First-principles data

AM05 predicts that Heusler MnCu<sub>2</sub>In has a cell volume per atom of 14.2 Å³/atom. As measured, it has a volume of 14.80 Å³/atom (diffraction).

SevenNet-l3i5 (machine-learned potential) predicts that LaAu<sub>2</sub>ZnAl<sub>2</sub> (P-3m1) has an E<sub>form</sub> of -0.57 eV atom⁻¹.

r²SCAN predicts that the NbRu<sub>5</sub>Si<sub>4</sub>(101) surface (P4/mmm) (8.6-Å-thick slab) has a surface formation energy of 2.78 J m⁻².

HSE gives a neutral lithium-site vacancy in Cs<sub>2</sub>LiBi (Cmcm) (32-atom supercell, elemental reference states) (remark: doubtful: it includes the strain energy of another functional's geometry) a formation enthalpy of 1.60 eV.

r²SCAN gives the (010) surface of GeSiCSn (Pmm2) (5.6 Å film) a surface formation energy of 1.26 J m⁻².

r²SCAN gives germanium at the silicon position (site 1 of 5) in CoNi<sub>4</sub>Si<sub>10</sub> (C2/m) (1 out of 30) a DOS within ~0.4 eV of E<sub>F</sub> of 0.205 states/eV per atom.

rVV10 gives neutral hydrogen in an interstitial position in TaMoS<sub>4</sub> (R3m) (24 atoms per supercell) a DOS within ~0.4 eV of E<sub>F</sub> of 0.257 states/eV per atom.

GGA-PBEsol gives B4Si4Ge4As3P (P2) an energy relative to the composition-weighted average of BSiGeAs and BSiGeP in their P-4 forms of 3.882 meV atom⁻¹.

vdW-DF2 predicts that a neutral iron-site vacancy (site 2 of 3) in ScFe<sub>12</sub> (Immm) (26 atoms per supercell) has a DOS within ~0.4 eV of E<sub>F</sub> of 1.268 states/eV per atom, a spin polarisation in the vicinity of the Fermi level of -1.81 %, a total spin moment m<sub>s</sub> of the cell of 46.45 Bohr magnetons and a largest single-site spin moment (m<sub>max</sub>) of 2.889 Bohr magnetons.

vdW-DF2 gives a neutral zinc antisite on the titanium site in Ti<sub>4</sub>Pd<sub>4</sub>Zn (I4/mmm) (27 atoms per supercell) a DOS within ~0.4 eV of E<sub>F</sub> of 0.976 states/eV per atom.

TASK gives MnRuNiAl (F-43m) a DOS within ~0.4 eV of E<sub>F</sub> of 0.537 states/eV per atom, a spin polarisation in the vicinity of the Fermi level of 54.91 % and a largest single-site spin moment (m<sub>max</sub>) of 3.829 Bohr magnetons.

HSE03 gives a neutral La vacancy (12-fold site) in La2Pt3Zn2 (P21/m) (28-atom cell) a DOS within ~0.4 eV of E<sub>F</sub> of 0.374 states/eV per atom.

HSE gives a (100) film of V<sub>5</sub>GaAl<sub>2</sub> (~9 Å thick ({110} of the parent tetragonal lattice), outermost Al replaced by Mg) an electron work function of 4.27 eV.

r2SCAN+rVV10 gives chromium at the aluminum position in 211 MAX phase Nb<sub>2</sub>AlC (1 out of 8) a DOS within ~0.4 eV of E<sub>F</sub> of 0.384 states/eV per atom, a spin polarisation in the vicinity of the Fermi level of 5.47 %, a total spin moment m<sub>s</sub> of the cell of 3.112 Bohr magnetons and a largest single-site spin moment (m<sub>max</sub>) of 3.576 Bohr magnetons.

DD-PBE0 predicts that carbon at the nitrogen position (site 3 of 3) in CaB<sub>2</sub>N<sub>3</sub>H<sub>13</sub> (P2<sub>1</sub>/c) (1 out of 12) has a theoretical largest eigenvalue gap in the neighborhood of the Fermi level of 5.569 eV, a theoretical occupied-unoccupied gap of 5.569 eV, a total spin moment m<sub>s</sub> of the cell of 1 Bohr magnetons and a largest single-site spin moment (m<sub>max</sub>) of 0.207 Bohr magnetons.

DFT-LDA predicts that the NiAgAl<sub>3</sub>(11-20) surface (R3m) (7.1-Å-thick slab) (remark: doubtful: it includes the strain energy of another functional's geometry) has a surface formation energy of 1.34 J m⁻².

PET-OMat-S (machine-learned potential) gives the SrMgPd<sub>2</sub>Ga(100) surface (I-4m2) (6.3-Å-thick slab) a surface formation energy of 0.79 J m⁻².

GGA-PBEsol gives the TiCo<sub>5</sub>(100) surface (Cmmm) (5.2-Å-thick slab) (remark: doubtful) a net spin moment of 1.07 μB/atom.

r2SCAN+rVV10 predicts that a sheet of Mg<sub>2</sub>SeI<sub>2</sub> (R-3m) (number of layers: 1) has a valence band maximum below the vacuum level of 6.43 eV.

HSE predicts that the Bi<sub>2</sub>InO<sub>4</sub>F(010) surface (C2/m) (5.1-Å-thick slab) has an electron affinity χ of 3.71 eV.

r²SCAN gives bismuth at the calcium position in CaCu<sub>2</sub>O<sub>3</sub> (Pmmn) (1 out of 8) a substitutional energy of 4.59 eV.

GAM gives the ZrIrP(100) surface (Pnma) (13.0-Å-thick slab) a DOS within ~0.2 eV of E<sub>F</sub> of 0.404 states/eV per atom.

r²SCAN gives YCuC (P4<sub>2</sub>/mmc) a lattice parameter a of 3.744 Å, a unit-cell parameter c of 6.761 Å, a volumetric mass density of 5.763 g cm⁻³, a mean NN distance of 2.089 Å and an average distance from Y to its 4 nearest neighbors of 2.522 Å.

GGA-PBEsol predicts that Mg<sub>2</sub>ZnS<sub>2</sub>Se (I4mm) (remark: doubtful) has an effective mass of electrons of 0.38 m₀.

BEEF-vdW predicts that a neutral calcium-site vacancy in CaZn<sub>4</sub>Si<sub>3</sub> (P4/mmm) (32 atoms per supercell) has a DOS within ~0.4 eV of E<sub>F</sub> of 0.224 states/eV per atom.

rVV10 gives a neutral molybdenum-site vacancy (site 3 of 3) in ordered W<sub>0.25</sub>Mo<sub>0.75</sub>S<sub>0.5</sub>Te<sub>1.5</sub> (Cm) (24-atom supercell, elemental reference states) a formation enthalpy of 2.59 eV.

GGA-PBEsol predicts that a neutral cobalt-site vacancy (4-fold site) in La<sub>2</sub>Co<sub>3</sub>PtAs<sub>4</sub> (P-4m2) (30-atom supercell, elemental reference states) has a formation enthalpy of 0.09 eV.

OFR2 gives a neutral zirconium-site vacancy (14-fold site) in ScZr<sub>2</sub>Fe (P4mm) (32 atoms per supercell) a DOS within ~0.4 eV of E<sub>F</sub> of 0.992 states/eV per atom.

GGA-PBEsol predicts that LaIr<sub>2</sub>PdAl<sub>4</sub> (R-3m) has a DOS within ~0.4 eV of E<sub>F</sub> of 0.402 states/eV per atom.

DFT-LDA predicts that the Ti<sub>2</sub>CrCo(110) surface (P4/mmm) (4.2-Å-thick slab) (remark: doubtful: it includes the strain energy of another functional's geometry) has a surface formation energy of 2.46 J m⁻².

r²SCAN gives a neutral phosphorus-site vacancy (site 1 of 2) in ordered ZnSnP<sub>1.5</sub>Sb<sub>0.5</sub> (C2) (32 atoms per supercell) a theoretical largest eigenvalue gap in the neighborhood of the Fermi level of 0.407 eV and a theoretical occupied-unoccupied gap of 0.000 eV.

PET-MAD-S 1.6 (machine-learned potential) gives W substituting for Ag in B11 TiAg (P4/nmm) (1 in 16) a substitutional energy of 2.29 eV.